Simulation summary

| Compound | Symmetry | System | Method | Remark | Result | lab value |
|---|---|---|---|---|---|---|
| K2S | Fm-3m | - | PBE+D3(BJ) | - | volume 32.9 Å^3/atom | volume 33.65 Å³/atom (diffraction) |
| ClCs$_{2}$PRb$_{2}$ | R$\bar{3}$m | - | DFT-PBE | - | volume 48.4 Å^3/atom | - |
| rock-salt AlSb | Fm-3m | - | optB88-vdW | - | near-Fermi-level density of states (DOS, window half-width ≈ 0.2 eV) 0.612 states/eV per atom; average electron speed at the Fermi level 8.423 10⁵ m/s | - |
| PbSiCSn | P3m1 | - | DFT-PBEsol | doubtful | near-Fermi-level density of states (DOS, window half-width ≈ 0.2 eV) 0.312 states/eV per atom | - |
| Ga$_{8}$Ti | I4/mmm | - | DFT-PBE | - | volume 17.6 Å^3/atom | - |
| CoFeSi$_{4}$ | R$\bar{3}$m | - | DFT-PBE | - | volume 12.9 Å^3/atom | - |
| Au$_{4}$H$_{3}$N$_{3}$ | C2 | lattice parameters set to Au$_{4}$N$_{3}$F$_{3}$ values | PBE+D4 | - | near-Fermi-level density of states (DOS, window half-width ≈ 0.2 eV) 0.480 states/eV per atom | - |
| CoNiSi4 | R-3m | +2% biaxial strain in the (0001) plane | DFT-r2SCAN | - | out-of-plane strain ε$_{⊥}$ for the (0001) orientation -1.157 % | - |
| SbScSeTe$_{2}$ | - | freestanding sheet | DFT (LDA) | doubtful | ionization potential 5.14 eV | - |
| RhNiAl2 | P4/mmm | +1.2% uniaxial strain along [001] | DFT-PBE | without LO-TO splitting | highest optical phonon frequency at Γ 376 1/cm | - |
| Ag$_{4}$Li$_{2}$O$_{3}$ | P$\bar{3}$m1 | - | DFT-PBE | - | near-Fermi-level density of states (DOS, window half-width ≈ 0.2 eV) 0.462 states/eV per atom | - |
| hexagonal Sn₃ReS₈ | P6̄m2, #187 | constrained to the Mo₃ReS₈ lattice | PBE+D3(BJ) | doubtful | highest spin magnetic moment among all atomic sites 0.344 μ_B | - |